First-principles data

Q: What does PBEsol give for Cu2HgSiSSe3 [Cm]?
A: The bulk modulus K is 72 GPa.

Task: estimate the PET-OMAD-S (machine-learned potential) result for BaInCuS3 [Cmcm, no. 63].
Answer: bulk modulus K 56 GPa

Task: estimate the r²SCAN result for Ca2BiI [R-3m, no. 166].
Answer: bulk modulus K 26 GPa

Task: estimate the r²SCAN result for Lu3Pb7 [Cmmm, no. 65].
Answer: bulk modulus K 56 GPa

Q: What does PET-OMat-S (machine-learned potential) give for La4Ag2CdGa [R-3m, no. 166]?
A: The bulk modulus K is 48 GPa.

Task: estimate the HSE06 result for CdHg3S4 [P-43m, no. 215].
Answer: bulk modulus K 59 GPa

In the lab, WB2 (P63/mmc) shows a bulk modulus of 349 GPa (powder, ultrasonic).
Q: What does HSE03 give for WB2 [R-3m]?
A: The bulk modulus K is 331 GPa.

Task: estimate the r²SCAN result for Hg3STe2 [Imm2, no. 44].
Answer: bulk modulus K 44 GPa

Task: estimate the PET-MAD-S 1.6 (machine-learned potential) result for La4BiTe3 [Cmmm, no. 65].
Answer: bulk modulus K 53 GPa

Task: estimate the SOGGA11 result for Ba2UMnO6 [Fm-3m, no. 225] (remark: doubtful: the cell is unstable against strain in DFT).
Answer: bulk modulus K 74 GPa

Task: estimate the MACE-MPA-0 (machine-learned potential) result for CeCu2BiO2Se2 [P4mm, no. 99].
Answer: bulk modulus K 65 GPa

Q: What does PET-OMat-S (machine-learned potential) give for Ir4Rh2NiAl7 [C2/m, no. 12]?
A: The bulk modulus K is 204 GPa.

Experiment gives CaO (Fm-3m) a bulk modulus of 113 GPa (lime, 298 K).
Q: What does rev-vdW-DF2 give for rock-salt CaO [Fm-3m]?
A: The bulk modulus K is 113 GPa.

Q: What does PET-OMat-S (machine-learned potential) give for Mo2W7 [P-3m1]?
A: The bulk modulus K is 284 GPa.

Q: What does r2SCAN+D3(BJ) give for AsS2 [Pa-3]?
A: The bulk modulus K is 80 GPa.

Task: estimate the PET-OMat-S (machine-learned potential) result for Sc4PSeS2 [Imma, no. 74] (Imma ordered phase, 62% dissimilar pairs).
Answer: bulk modulus K 90 GPa